Formula & Space group & System & Functional & Result & measured \\
\hline
Cs$_{2}$(N$_{3}$)Cl & I4/mmm & - & HSE06 & computed least direct gap 5.37 eV & - \\
Hg$_{3}$In$_{2}$Se$_{6}$ & P31m & - & r2SCAN with spin-orbit coupling & valley splitting of the valence edge in r2SCAN 0.000 meV & - \\
OsTe2 & Pa-3 & - & a learned potential, quasi-harmonic to first order, on a structure that the potential relaxed and DFT didn't & mean linear thermal expansion at 300 K by a learned potential 6.1 10⁻⁶/K; mean linear thermal expansion from 300 to 1000 K by a learned potential 6.4 10⁻⁶/K; mean Grüneisen parameter at 300 K by a learned potential 1.50; thermal pressure coefficient at 300 K by a learned potential 2.69 MPa/K; thermal expansion along a at 300 K by a learned potential 6.1 10⁻⁶/K; thermal expansion along b at 300 K by a learned potential 6.1 10⁻⁶/K & - \\
BaUO$_{2}$Br$_{6}$ & P1 & - & r2SCAN & volume 33.5 Å³ per atom & - \\
CaMgCu4 & F-43m & - & r2SCAN & computed band gap 0.00 eV & - \\
BaN & C2/m & - & HSE06 & density 4.07 g/cm³ & - \\
PaAs & Fm-3m & - & anisotropic Eliashberg theory in PBEsol, with spin-orbit coupling & superconducting temperature by anisotropic Eliashberg theory, with spin-orbit coupling 0.0 K & - \\
sodium calcium orthosilicate & P2$_{1}$3 & - & r2SCAN & volume 12.8 Å³ per atom & volume = 13.08 Å³/atom (diffraction) \\
calcium magnesium tungstate & R3 & - & r2SCAN, of the electrons alone, at long wavelengths & refractive index 2.017; birefringence 0.016 & - \\
beta-magnesium arsenide & P$\bar{3}$m1 & - & r2SCAN & density 3.49 g/cm³ & Mg3As2 (phase not stated): density = 3.15 g/cm³ (298 K) \\
actinium trifluoride & Pmmn & - & PBEsol & static permittivity 20.3 & - \\
SrSiP$_{2}$ & I$\bar{4}$2d & - & r2SCAN+rVV10 & density 3.25 g/cm³; energy above competing phases 14 meV/atom; cohesive energy 4.30 eV/atom & - \\
Ru$_{2}$ZnTe & Fm$\bar{3}$m & - & r2SCAN & volume 15.0 Å³ per atom & - \\
KLaTe$_{2}$ & R$\bar{3}$m & element: La & r2SCAN+rVV10 & field gradient Vzz at La 1.67 10²¹ V/m²; asymmetry η of the gradient at La 0.00; quadrupole coupling of ¹³⁹La 8.33 MHz; frequency of ¹³⁹La's highest NQR line 1.78 MHz & - \\
CdReCO$_{6}$ & P$\bar{1}$ & - & r2SCAN & static permittivity 5.8 & - \\
LiMgPt$_{2}$Sb$_{2}$ & P$\bar{4}$m2 & - & r2SCAN & width of the hyperbolic range of photon energy 0.00 eV; chroma C* 56; lightness L* 83; redness a* 3; yellowness b* 56; least plasma energy over polarisations 6.22 eV & - \\
α′-Ag$_{3}$In & Pm$\bar{3}$m & - & r2SCAN & net moment 0.00 μB per atom & - \\
Li2B4O7 & I41cd & - & HSE06 & computed least direct gap 8.10 eV & optical gap = 7.3 eV (absorption edge) \\
Pb$_{2}$SnBrF$_{5}$ & Cm & - & r2SCAN & electronic permittivity 4.14 & - \\
strontium copper oxychloride & I4/mmm & (001) surface & r2SCAN+rVV10 & surface energy 0.26 J/m² & - \\
yellow thallous iodide & - & - & G0W0 with spin-orbit coupling & computed band gap 2.82 eV & band gap = 2.8 eV \\
CaMg$_{6}$ZrB$_{4}$ & P3m1 & - & r2SCAN & net moment 0.00 μB per atom & - \\
KZnC$_{3}$Sb & P$\bar{3}$m1 & - & r2SCAN+rVV10 & lowest plasma frequency of any direction 0.12 eV; highest plasma frequency of any direction 3.85 eV; root-mean-square Fermi velocity 5.65 10⁵ m/s; resistivity times mean free path 34.7 10⁻¹⁶ Ω m²; resistivity times mean free path, along the best axis 23.2 10⁻¹⁶ Ω m²; spin polarisation of the current, negative for the minority spin 0.0 % & - \\
PbLa$_{2}$S$_{4}$ & Cc & - & r2SCAN & electronic permittivity by r2SCAN 8.59 & - \\